* monoclinic CFe$_2$Ge$_2$Sc$_2$ (C2/m, #12): r2SCAN meta-GGA volume 14.8 Å3/atom
* AgTiVO5 (C2/m): r2SCAN meta-GGA volume 12.2 Å3/atom
* antiperovskite Mn$_3$NZn (Pm$\bar{3}$m, #221): r2SCAN meta-GGA volume 12.3 Å3/atom; vs observed: volume = 11.88 Å³/atom (diffraction)
* rhombohedral CoFe$_3$Si$_4$ (R3, #146): r2SCAN meta-GGA volume 10.8 Å3/atom
* tetragonal Ge$_2$Ru$_6$SnTi$_2$V (I4/mmm, #139): DFT (PBEsol) volume 13.9 Å3/atom
* monoclinic CaMoSrTe$_4$ (P2/m, #10): r2SCAN meta-GGA volume 32.3 Å3/atom
* orthorhombic O$_{11}$Sc$_8$ (P2$_1$2$_1$2$_1$, #19), ISPIN = 1: r2SCAN meta-GGA volume 12.5 Å3/atom
* triclinic AgTa$_2$Te$_6$Y (P$\bar{1}$, #2): r²SCAN+rVV10 volume 28.5 Å3/atom
* hexagonal Fe$_3$GeIr$_8$ (P$\bar{6}$2m, #189): r2SCAN meta-GGA volume 13.8 Å3/atom
* trigonal AgFe$_2$Ge (P3, #143): r2SCAN meta-GGA volume 14.3 Å3/atom
* monoclinic O$_7$OsSb$_2$ (P2$_1$/c, #14): r²SCAN+rVV10 volume 11.1 Å3/atom
* monoclinic Cu$_3$O$_5$W (Pm, #6): r²SCAN+U volume 12.8 Å3/atom
* cubic N$_{16}$Zr$_{15}$ (Im$\bar{3}$m, #229): r2SCAN meta-GGA volume 12.3 Å3/atom
* triclinic Li$_5$NbO$_4$ (P$\bar{1}$, #2): r2SCAN meta-GGA volume 9.5 Å3/atom
* monoclinic La$_2$PdS$_5$ (P2$_1$, #4): r²SCAN+rVV10 volume 21.6 Å3/atom
* SO (P21): r²SCAN+rVV10 volume 19.6 Å3/atom
* rhombohedral LaLiO$_6$Tc$_2$ (R3, #146): r2SCAN meta-GGA volume 11.7 Å3/atom
* triclinic Cu$_2$FP (P$\bar{1}$, #2): r²SCAN+rVV10 volume 13.3 Å3/atom
* orthorhombic Ir$_3$Si$_4$W (Pmc2$_1$, #26): r2SCAN meta-GGA volume 14.1 Å3/atom
* cubic Ga$_4$NaPbSb$_3$ (P$\bar{4}$3m, #215): r²SCAN+rVV10 volume 27.8 Å3/atom
* monoclinic N$_5$NbWZr (P2$_1$/c, #14): r2SCAN meta-GGA volume 13.2 Å3/atom
* SrMoN2 (Pna21): r2SCAN meta-GGA volume 17.0 Å3/atom
* orthorhombic GaO$_3$Ti (Pbca, #61): r²SCAN+U volume 12.0 Å3/atom
* monoclinic AgSiTa$_3$ (Pc, #7): r2SCAN meta-GGA volume 16.9 Å3/atom
* rhombohedral Bi$_2$HfKO$_{12}$Os$_2$Sc (R3, #146): HSE06 hybrid DFT volume 13.6 Å3/atom
* orthorhombic CoMoNiS$_4$ (Pmm2, #25): r²SCAN+rVV10 volume 15.7 Å3/atom
* MgSi3 (P-3): r2SCAN meta-GGA volume 19.8 Å3/atom
* rhombohedral Br$_{12}$CdCr$_3$Cs$_3$Rb (R$\bar{3}$, #148): r²SCAN+rVV10 volume 30.3 Å3/atom
* hexagonal C$_5$HfW$_4$ (P6$_3$/mmc, #194): r2SCAN meta-GGA volume 10.8 Å3/atom
* Pd5C3Bi (C2): r2SCAN meta-GGA volume 14.3 Å3/atom
* CoRuO2(BO3) (P-3): r²SCAN+U volume 9.7 Å3/atom
* Mn2Mo3O8 (P63mc): r²SCAN+U volume 11.5 Å3/atom; vs observed: volume = 11.48 Å³/atom (293 K, diffraction)